compound  symmetry  case  functional  remark  magnetic moment per atom [Bohr magnetons per atom]  measured
CrW2CN2  C2  at 5 GPa  HSE06  -  0.3  -
Mn4Fe2Si3Ge3  Imm2  -  N12  -  0.8  -
MnPd2O6  P-31m  -  MGGAC  -  0.3  -
MnIrRhSn  Pmmm  -  PBEsol+SOC  not the ground state  1.1  -
orthorhombic CuGeO3  Pmma  -0.5% biaxial strain in the (001) plane  r2SCAN+D3(BJ)  not the ground state  0.2  -
MnZnSe2  P-4m2  -  LDA (VWN)  not the ground state  1.2  -
CoPd3  P4/mmm  biaxially strained by -2% in the (001) plane  LDA  -  0.7  unstrained CoPd3 (phase not stated): saturation moment per atom 0.84 μB
Y3FeZn2  P4/mmm  -  HSE06  doubtful: the cell isn't fully relaxed  0.3  -
V6PdSb  Pm-3  -  HSE06  -  0.6  -
CoCu2In2  P3m1  at a pressure of 16 GPa  r2SCAN  -  0.3  -
MnInNO  Pmc2_1  cell parameters taken from MgInNO  HSE06  -  1.2  -
Co2IrZn  P4/mmm  -  AM05  -  1.0  -
Cs2MnCl4Br2  I4/mmm  -  AM05+U+SOC  -  0.3  -
NiFBr  P2_1/m  -  LDA  -  0.7  -
FeIr3  P4/mmm  biaxially strained by +2.25% in the (001) plane  PBEsol+SOC  -  0.0  -
CeScSi  I4/mmm  biaxially strained by -1% in the (001) plane  HSE06  -  0.6  -
lithium niobate-type TiFeO3  -  -  WC  -  0.0  -
Ni10SnGe  C2/m  -  PBEsol+SOC  -  0.1  -
CuSiO3  Pmma  -1% biaxial strain in the (001) plane  rVV10  not the ground state  0.2  -
CaZrCo2  P4/mmm  -  r2SCAN  -  0.3  -
Sr3Mn2O8  R-3m  -  LDA+U  -  0.3  -
Zr2CrZn3  R-3m  -  PBEsol  -  0.0  -
MnAu5  Cmmm  -  WC  -  0.7  -
Mg2Co3As  R-3m  -  rev-vdW-DF2  -  0.3  -
D03 Fe3Ge  -  uniaxially strained by +1.2% along [111]  r2SCAN+rVV10  -  1.8  unstrained Fe3Ge (Fm-3m): saturation moment per atom 1.323 μB (saturation magnetisation)
NaTbO2  I41/amd  +1% biaxial strain in the (001) plane, other dimensions held  HSE06  -  1.5  -
cubic perovskite SrFeO3  Pm-3m  +3% biaxial strain in the (110) plane  PBEsol  -  0.7  unstrained SrFeO3 (Pm-3m): saturation moment per atom 0.7 μB (in a saturating field, 4 K, pulsed-field magnetization along [111])
BaTiMnBi2O  Pmmm  -  HSE06  doubtful: the cells may be in different spin or electronic states, so their differences needn't come from the stated change  0.5  -
CaCoOS  Cmc21  -  vdW-DF-cx  -  0.0  -
FePtCu2  P4mm  -  TM  -  0.8  -
L21 ScCo2Sn  -  biaxially strained by +1.5% in the (001) plane  LDA (VWN)  -  0.3  unstrained ScCo2Sn (Fm-3m): saturation moment per atom 0.255 μB (at 4.2 or 5 K)
CoNi2Ga  P4/mmm  -3% uniaxial strain along [001]  r2SCAN+rVV10  -  0.5  -